crystal & space group & system & functional & remark & result & experiment \\
\hline
Sn₂HfS₅Se & Cm, No. 8 & two-dimensional structure, 1 layer & MACE-MPA-0 (machine-learned potential) & doubtful: it includes the strain energy of another functional's geometry & E_form -0.74 eV per atom & - \\
ilmenite-type zinc metastannate & - & - & PBE & - & E_form -1.51 eV per atom & - \\
ordered Ge₁.₅Si₁.₅N₄ & Pm, No. 6 & carbon dopant on a nitrogen site (site 7 of 8), 1 in 16 & PBE+D3(BJ) & doubtful: it includes the strain energy of another functional's geometry & ΔE_sub 3.20 eV & - \\
Sn₃SiGe₂C₆ & Cm, No. 8 & - & SCAN & doubtful: it includes the strain energy of another functional's geometry & mixing energy relative to SnSiC₂ and SnGeC₂ in the R3m structure -3.642 meV per atom & - \\
TiMg₂SiO₆ & R3, No. 146 & - & PBEsol & doubtful & directional harmonic mean hole mass ⟨1/mh*⟩⁻¹ 2.027 m_0 & - \\
Hg3Zn3Te2SSe3 & P31m & - & PBE & doubtful & arithmetic mean of the Voigt and Reuss shear moduli 16.04 GPa; Young's modulus E in the Hill approximation 42.93 GPa; polycrystalline Poisson's ratio ν (Hill average) 0.339; longitudinal wave speed cL in a polycrystal 3.185 km/s; transverse acoustic velocity vT in polycrystalline form 1.573 km/s; Debye temperature from elastic constants 172.7 K & - \\
barium zirconate (BaZrO₃) & P4/mmm, No. 123 & neutral barium vacancy, under +1.5% of biaxial strain in the (001) plane, 30-atom cell & PBE & - & total spin moment ms of the cell 1.98 μ_B; largest atomic spin magnetic moment 0.148 μ_B & - \\
ordered Ba₀.₅Sr₀.₅HfO₃ & Cmcm, No. 63 & - & rSCAN & - & electron effective mass m* 0.53 m_0 & - \\
AuRbI₃ & C2/m, No. 12 & - & PBEsol & - & calculated band gap 0.46 eV & band gap = 1.11 eV (distorted double perovskite, monoclinic, powder absorption spectroscopy) \\
Cd₃SSeTe(100) surface & Imm2, No. 44 & 8.9 Å film & PBE0@PBE & - & electron affinity (EA) 3.78 eV & - \\
MoSTe & - & two-dimensional structure & r²SCAN & - & directional harmonic mean hole mass ⟨1/mh*⟩⁻¹ 3.583 m_0 & - \\
Ca₆As₃Br₂Cl & P31m, No. 157 & - & LDA & doubtful: it includes the strain energy of another functional's geometry & mixing energy relative to Ca₂AsCl and Ca₂AsBr in the P3m1 structure 2.175 meV per atom & - \\